* CrB-type scandium monosilicide(001) surface, 10.9-Å-thick slab: PET-OMAD-S (machine-learned potential) γ_surf 1.57 J/m^2
* monoclinic LiYAgP₂ [P2/m], neutral yttrium antisite on the lithium site, 30-atom supercell: DFT-PBEsol mean radial displacement of the defect's first coordination shell (positive outward) 0.142 Å, displacement d_max of the most displaced host atom 0.231 Å
* tetragonal bismuth vanadate [P4/nbm]: DFT-r2SCAN hole effective mass m_h* harmonically averaged over directions 0.472 m₀, Hill-averaged shear modulus G_H 48.38 GPa, modulus of elasticity (Hill average) 129.8 GPa, elastic modulus C11 181.5 GPa, elastic modulus C12 98.23 GPa, elastic modulus C13 112.7 GPa
* In2GaAlAs3P [Cm], (010) surface, 6.2 Å film: DFT-PBEsol γ_surf 0.71 J/m^2
* CeRuPO [P4/nmm], (100) surface, 4.0 Å film: DFT-PBEsol WF 4.27 eV
* rhombohedral MgZnSe₂(112̄0) surface [R3m], 6.1-Å-thick slab: HSE06@PBE calculated VBM–CBM gap 3.32 eV
* TaNbN2 [P3m1]: PET-MAD-S 1.6 (machine-learned potential) elastic modulus C44 184.4 GPa, Hill-averaged Poisson ratio 0.213
* Ni2TlS2 [I4/mmm], (101) surface, 10.7 Å film: DFT (LDA) DOS near E_F (about ±0.2 eV) 0.972 states/eV per atom
* monoclinic BiSbSeTe₂ [C2/m], two-dimensional crystal, N = 2 layers: PBE+D3 electron band mass 0.09 m₀
* zinc-blende aluminum nitride(110) surface, 4.6-Å-thick slab: DFT-r2SCAN mean nearest-neighbor separation 1.816 Å, separation of the film's two opposite outermost atomic planes 3.071 Å, shortest interatomic contact 1.783 Å
* trigonal Pb₃SSe₂ [P3̄m1]: DFT-r2SCAN calculated direct band gap 0.736 eV
* cubic Mn₆FeCu [Pm3̄], hafnium dopant on a manganese site, with 16.7% hafnium: DFT-PBE (remark: doubtful) volume change per atom 13.47 %
* cubic cobalt(001) surface [Fm3̄m], 3.5-Å-thick slab: DFT-PBEsol γ_surf 2.92 J/m^2 [expt.: Co (Fm-3m): mean surface energy 2.282 J/m² (high temperature, near melting point)]
* hcp thallium, substitutional indium atom, -1% (0001) epitaxial strain, dopant fraction 1/36: DFT-PBE a-axis lattice constant 3.581 Å, unit cell dimension c 5.629 Å, doped-site bond distance d_avg, averaged over the 12 nearest neighbours 3.514 Å, volume change per atom -0.097 %
* tetragonal hafnium oxide(100) surface [P4₂/nmc], 8.8-Å-thick slab: DFT-PBE valence band maximum below the vacuum level 5.18 eV
* cubic NiPdCo₄S₈ [F4̄3m]: DFT (LDA) DOS near E_F (about ±0.4 eV) 0.508 states/eV per atom, energy relative to the composition-weighted average of NiCo₂S₄ and PdCo₂S₄ in their I41/amd forms 8.435 meV/atom
* rhombohedral Li₂IrReO₆ [R3], niobium dopant on a rhenium site, 1 in every 4 substituted: DFT-PBEsol a-axis lattice constant 5.069 Å, unit cell dimension c 13.39 Å, doped-site bond distance d_avg, averaged over the 6 nearest neighbours 1.966 Å, volume change per atom 0.858 %
* wurtzite indium antimonide(112̄0) surface, 7.0-Å-thick slab: PW91 electron affinity (EA) 4.05 eV [expt.: InSb (F-43m): electron affinity 4.59 eV]
* NaLiCO3 [C2/m]: PBE+D4 mean atomic volume 10.9 Å^3/atom [expt.: NaLiCO3 (P1): volume 10.78 Å³/atom (295 K, diffraction)]
* rhombohedral PbHgTe₂ [R3m]: PET-OMat-S+D3(BJ) (machine-learned potential) Hill-averaged shear modulus G_H 7.25 GPa, modulus of elasticity (Hill average) 19.37 GPa, elastic modulus C11 35.32 GPa, elastic modulus C12 14.98 GPa, elastic modulus C13 12.60 GPa, elastic modulus C33 28.47 GPa
* Ge7C [P3m1]: DFT-PBEsol DOS near E_F (about ±0.2 eV) 0.144 states/eV per atom, Hill-averaged shear modulus G_H 47.50 GPa, modulus of elasticity (Hill average) 118.9 GPa, elastic modulus C11 138.9 GPa, elastic modulus C12 55.28 GPa, elastic modulus C13 34.02 GPa
* ZrOS [P213]: PBE0@PBE calculated widest band gap in the vicinity of the Fermi level 4.472 eV, calculated energy gap between occupied and unoccupied states 4.472 eV
* monoclinic Ge₂STe(010) surface [Cm], 4.0-Å-thick slab: HSE06@PBE calculated VBM–CBM gap 1.67 eV
* Co2PtCu4 [R3m], Ag substituting for Cu (site 2 of 4), under -3.6% of biaxial strain in the (0001) plane, 25% Ag: DFT-PBEsol DOS near E_F (about ±0.4 eV) 0.745 states/eV per atom, spin polarization P close to the Fermi level -55.77 %, cell spin magnetic moment 3.393 Bohr magnetons, largest single-site spin moment (m_max) 1.699 Bohr magnetons